## MgAuSb (F-43m)
PBEsol results
V/N: 22.4 Å^3/atom

## B2NP (P-4m2), +1% uniaxial deformation along [001], cell otherwise fixed
GW (G₀W₀@PBEsol) results
theoretical band gap: 1.38 eV

## α-LiAlO2 (R-3m), +2.25% shear strain between [0001] and [1-100]
r2SCAN results
theoretical band gap: 7.43 eV

## RbYS2 (R-3m)
PET-OMAD-S (machine-learned potential) results
V/N: 26.4 Å^3/atom
measured: volume 26.95 Å³/atom (302 K, diffraction)

## hexagonal close-packed yttrium, ε_biax = +0.5% in the (0001) plane
MEAM (force field) results
V/N: 33.4 Å^3/atom
measured: unstrained Y (P63/mmc): volume 33.18 Å³/atom (diffraction)

## B2AsSb (R3m)
PBE0@PBE results
theoretical lowest direct bandgap: 2.803 eV

## SrIr2 (Fd-3m), ε_biax = +1.5% in the (001) plane
PET-MAD-S 1.6 (machine-learned potential) results
strain energy per atom: 4.820 meV per atom
average in-plane stress (σxx + σyy)/2 (tensile > 0): 2.609 GPa

## hcp lanthanum, ε_biax = -1.5% in the (10-10) plane
PBEsol results
remark: doubtful
average vF: 3.421 10⁵ m/s

## LaAuGe (P63mc), ε_biax = +0.75% in the (0001) plane
PBEsol results
strain energy per atom: 1.150 meV per atom
average in-plane stress (σxx + σyy)/2 (tensile > 0): 1.169 GPa

## wurtzite GaP (P63mc)
PBEsol results
C13: 35.46 GPa
C33: 188.5 GPa
C44: 42.74 GPa
νH: 0.242
Vickers hardness (empirical model): 7.937 GPa
aggregate compressional wave velocity VP: 6.090 km s⁻¹
measured: GaP (F-43m): Poisson's ratio 0.244 (isotropic average of measured elastic constants), longitudinal speed of sound 6.32 km/s (298 K); GaP (zincblende, F-43m): Knoop hardness 945 kgf/mm², or 9.27 GPa

## cubic zinc telluride
PET-MAD-S 1.6 (machine-learned potential) results
V/N: 28.5 Å^3/atom
measured: volume 28.22 Å³/atom (diffraction)

## Ta2WN3 (P-6m2)
PET-MAD-S 1.6 (machine-learned potential) results
bulk modulus: 280 GPa

## HfSiC2 (P-4m2), ε_biax = +0.75% in the (001) plane
r2SCAN results
strain energy per atom: 1.272 meV per atom
average in-plane stress (σxx + σyy)/2 (tensile > 0): 2.037 GPa

## Mo (Im-3m)
EAM (force field) results
V/N: 15.6 Å^3/atom
measured: volume 15.57 Å³/atom (diffraction)

## ordered Ga0.25Al0.75N (I-42m)
PBEsol results
a-axis lattice constant: 4.407 Å
c-axis lattice parameter: 8.812 Å
ρ: 4.011 g/cm³
mean nearest-neighbor separation: 1.900 Å

## bcc tantalum
RPBE results
density of states N(E) averaged over approximately EF ± 0.2 eV: 1.360 states/eV per atom
average vF: 5.789 10⁵ m/s

## BaGa2H2 (P-3m1)
PBE results
ΔHf: -0.42 eV/atom

## InBN2 (P-4m2)
PBE results
me*: 0.14 m_e

## Zr2Ga (I4/mcm)
r2SCAN results
density of states N(E) averaged over approximately EF ± 0.2 eV: 0.889 states/eV per atom
direction-averaged Drude plasma frequency: 4.118 eV
ωp (basal plane): 3.588 eV
Drude ħω_p (c-axis component): 5.012 eV
mean ρ0 × λ over crystal directions: 12.27 10⁻¹⁶ Ω m²
bulk resistivity × MFP, basal plane: 14.99 10⁻¹⁶ Ω m²

## zincblende gallium antimonide, P = 4 GPa
PBEsol results
modulus of rigidity (Hill average): 33.17 GPa
Young's modulus E in the Hill approximation: 86.00 GPa
C11: 100.3 GPa
C12: 55.42 GPa
C44: 43.10 GPa
measured: GaSb (F-43m) at ambient pressure: shear modulus 34 GPa (polycrystal, 298 K), Young's modulus 85 GPa (polycrystal, 298 K), C11 88.38 GPa; GaSb (ZnS type, F-43m) at ambient pressure: C12 40.4 GPa (single crystal, adiabatic); GaSb (zincblende, F-43m) at ambient pressure: C44 43.3 GPa (single crystal)

## Sc2YN3 (I4/mmm)
TPSS results
density of states N(E) averaged over approximately EF ± 0.2 eV: 0.019 states/eV per atom

## TaNi2 (I4/mmm)
r2SCAN results
density of states N(E) averaged over approximately EF ± 0.2 eV: 0.393 states/eV per atom
average vF: 4.523 10⁵ m/s

## K2S (Fm-3m)
PBEsol results
theoretical band gap: 2.37 eV

## defect chalcopyrite cadmium thiogallate, P = 6 GPa
LDA results
orientationally averaged effective hole mass (harmonic average): 0.356 m_e
measured: CdGa2S4 (I-4) at ambient pressure: hole mass 0.59 m_e (single crystal, 10 K, analysis of measured exciton spectra)